Computed values

According to GFN1-xTB (tight binding), GeSi5 [P3m1] has an average volume per atom of 22.3 Å^3/atom.
At the DFT-LDA level, PtNiSTe [R3m, #160] shows a computed energy gap of 0.00 eV.
At the GGA-PBE level, TaNbCN [P31m, #157] shows a density of states within about 0.4 eV of the Fermi energy of 0.505 states/eV per atom.
According to GFN1-xTB (tight binding), GeSi$_4$C$_5$ [P3m1, #156] has a bulk elastic modulus of 197 GPa.
At the GGA-PBEsol level, Ge$_3$Si$_2$C$_3$ [P3m1, #156] shows an average volume per atom of 13.8 Å^3/atom.
At the GGA-PBEsol level, BaPd$_2$Bi$_2$ [P4/mmm, #123] shows a c$_{33}$ of 97.63 GPa, a c$_{44}$ of 18.87 GPa, a free-carrier plasma energy averaged over all directions of 4.289 eV, an ab-plane unscreened plasma frequency of 4.300 eV, an intraband plasma energy for polarisation parallel to the c axis of 4.267 eV and a mean ρ$_0$ × λ over crystal directions of 19.16 10⁻¹⁶ Ω m².
At the GGA-PBE level, LaLuAl$_2$O$_6$ [R3, #146] (-0.5% equibiaxial strain in (0001)) shows an average volume per atom of 10.7 Å^3/atom.
At the SevenNet-0+D3(BJ) (machine-learned potential) level, YNbO$_4$ [P-4m2, #115] shows an average volume per atom of 11.4 Å^3/atom. When YNbO4 (C2/c) is measured, the volume is 12.36 Å³/atom (diffraction).